Simulation summary

Calculations on orthorhombic CoPtNi (Imm2) (uniaxial strain ε = -0.75% along [100]) with GGA-PBEsol yield a D(E) averaged from about 0.2 eV below to about 0.2 eV above EF of 0.945 states/eV per atom, an average band velocity magnitude at EF of 3.257 10⁵ m/s, a spin polarisation of the electronic states near the Fermi level of -59.67 %, a largest on-site spin moment of 1.820 μB, an E_strained − E_unstrained of 0.804 meV atom⁻¹ and a uniaxial stress σ (positive in tension) of -2.799 GPa.

When unstrained Sb2Te3 (R-3m) is measured, the volume is 31.97 Å³/atom (302 K, diffraction). Calculations on rhombohedral antimony telluride (R3̄m) (-1% biaxial strain parallel to (0001)) with PBE+D3(BJ) yield a volume of 31 Å³/atom.

With MACE-MPA-0 (machine-learned potential), we obtain for 1T-hafnium diselenide (remark: doubtful: it includes the strain energy of another functional's geometry) a formation enthalpy of -1.3 eV atom⁻¹.

Calculations on monoclinic Cd₂VAsO₇ (C2/m) (strained +1.8% in shear between [100] and [010]) with DFT-LDA yield a mean NN distance of 1.787 Å, a shortest Cd–neighbor distance in the first coordination shell of 2.190 Å and a maximum first-shell Cd–neighbour separation r_max of 2.331 Å.

With HSE, we obtain for a freestanding sheet of ordered MoSe₀.₅Te₁.₅ (uniaxial strain εyy = +0.5%, y in-plane and ⊥ shortest lattice vector) a calculated minimum direct energy gap of 1.750 eV.

Calculations on orthorhombic Cs₃Rb₃O₂Br₂ (Fmmm) (+1.5% biaxial strain parallel to (001)) with GGA-PBE yield a calculated minimum direct energy gap of 0.182 eV.

Calculations on orthorhombic Co₂Ag₂As (Cccm) with GGA-PBE yield a largest on-site spin moment of 1.270 μB.

With rev-vdW-DF2, we obtain for rhombohedral Ga₂SeTe₂ (R3m) (using the Sb₂SeTe₂ cell parameters) a mean NN distance of 2.818 Å and an avg. NN distance at the Ga site (6 neighbors) of 2.927 Å.

Calculations on MnCoNi6 (P4/mmm) with PET-OMat-S (machine-learned potential) yield a volume of 11 Å³/atom.

Calculations on trigonal CaMg₂Sb₂ (P3̄m1) (ε_biax = +2.4% in the (101̄0) plane, all other strains zero) with GGA-PBEsol yield an E_strained − E_unstrained of 9.334 meV atom⁻¹ and an average in-plane stress (tensile positive) of 2.129 GPa.

With GGA-PBE, we obtain for rhombohedral lithium hexafluorophosphate (R3̄) (remark: doubtful) a direction-averaged hole mass mh (harmonic mean) of 8.961 m0.

Calculations on TaWCo6 (P4/mmm) (-1.2% uniaxial strain along [110]) with EAM (force field) yield a volume of 12 Å³/atom.

Calculations on Sn2GeSi (P-4m2) (-1% biaxial strain in the (001) plane) with PBE+D3(BJ) yield an E_strained − E_unstrained of 1.558 meV atom⁻¹ and an average in-plane stress (tensile positive) of -0.913 GPa.

Calculations on Cs2NaInI6 (P4/mmm) (at 1 GPa) with GGA-PBEsol yield a volume change of -6.015 %.

Calculations on monoclinic ordered WS₁.₂₅Se₀.₇₅ (Cm) (uniaxial strain ε = +1% along [001]) with PBE+D3(BJ) yield a maximum first-shell W–neighbour separation r_max of 2.537 Å and a ⟨ε⊥⟩ of -0.165 %.

Calculations on rhombohedral Sr₃MnSnO₆ (R3̄c) with PBE+U yield a volume of 15 Å³/atom.

In experiments on unstrained MoP (P-6m2), the density is 7.2 g/cm³ (X-ray). In experiments on unstrained MoP (WC type, P-6m2), a = 3.23, c = 3.2 Å. With GGA-PBE, we obtain for WC-type molybdenum phosphide (-3% biaxial strain parallel to (101̄0)) a cell parameter along the c axis of 3.099 Å, a crystallographic density Dx of 7.507 g/cm3, a mean NN distance of 2.421 Å, a shortest Mo–neighbor distance in the first coordination shell of 2.421 Å, a maximum first-shell Mo–neighbour separation r_max of 2.442 Å and an out-of-plane strain normal to (101̄0) of 2.661 %.

With GGA-PBEsol, we obtain for hexagonal CsHgBr₃ (P6₃mc) a formation enthalpy of -1.1 eV atom⁻¹.

With PBE+D3(BJ), we obtain for WMo3S3Se5 (P3m1) (+4.5% shear strain between [0001] and [1-100]) a calculated minimum direct energy gap of 0.432 eV.

Calculations on trigonal CoNiAs₂ (P3̄m1) (uniaxial strain ε = -1.6% along [112̄0]) with r²SCAN yield a D(E) averaged from about 0.2 eV below to about 0.2 eV above EF of 0.638 states/eV per atom and an average band velocity magnitude at EF of 4.481 10⁵ m/s.

With HSE, we obtain for rhombohedral ScBi₂AlO₆ (R3) a calculated VBM–CBM gap of 4.2 eV.

With GGA-PBEsol, we obtain for tetragonal NiAl₇ (I4/mmm) a D(E) averaged from about 0.2 eV below to about 0.2 eV above EF of 0.324 states/eV per atom.

Calculations on trigonal Cd₂Zn₂S₃Se (P3m1) (+1.5% biaxial strain parallel to (0001)) with MACE-MPA-0 (machine-learned potential) (remark: without LO-TO splitting) yield a highest optical phonon frequency at Γ of 299 1/cm.

Calculations on monoclinic PtAgCu₂ (P2/m) (ε_biax = +2% in the (001) plane, all other strains zero) with SevenNet-0 (machine-learned potential) yield an E_strained − E_unstrained of 11.93 meV atom⁻¹ and an average in-plane stress (tensile positive) of 6.138 GPa.

With GGA-PBEsol, we obtain for tetragonal In₃GaAl₂Sb₆ (P4̄m2) (+1% biaxial strain parallel to (001)) a calculated VBM–CBM gap of 0.2 eV.

With GGA-PBE, we obtain for tetragonal MnLaYO₄ (I4mm) a calculated VBM–CBM gap of 0.0 eV.

Calculations on rhombohedral NaYAsBr (R3m) (at a pressure of 4 GPa) with DFT-LDA yield a volume change of -9.143 %.

With SevenNet-0 (machine-learned potential), we obtain for rhombohedral RuScAl₂O₆ (R3) (remark: without LO-TO splitting) a highest optical phonon frequency at Γ of 611 1/cm.

Calculations on tetragonal LaRu₂Ge₂ (I4/mmm) with GGA-PBEsol (remark: without LO-TO splitting) yield a highest optical phonon frequency at Γ of 288 1/cm.

Calculations on tetragonal GeZrSi₂O₈ (I4̄m2) with r²SCAN yield a direction-averaged hole mass mh (harmonic mean) of 2.019 m0.

With DFT-LDA, we obtain for rhombohedral cadmium germanium phosphide (R3m) (-1.5% biaxial strain parallel to (0001)) a D(E) averaged from about 0.2 eV below to about 0.2 eV above EF of 0.278 states/eV per atom, an E_strained − E_unstrained of 3.674 meV atom⁻¹ and an average in-plane stress (tensile positive) of -1.830 GPa.

Calculations on orthorhombic WTiO₄ (Cmmm) with r2SCAN+rVV10 yield a calculated VBM–CBM gap of 0.0 eV.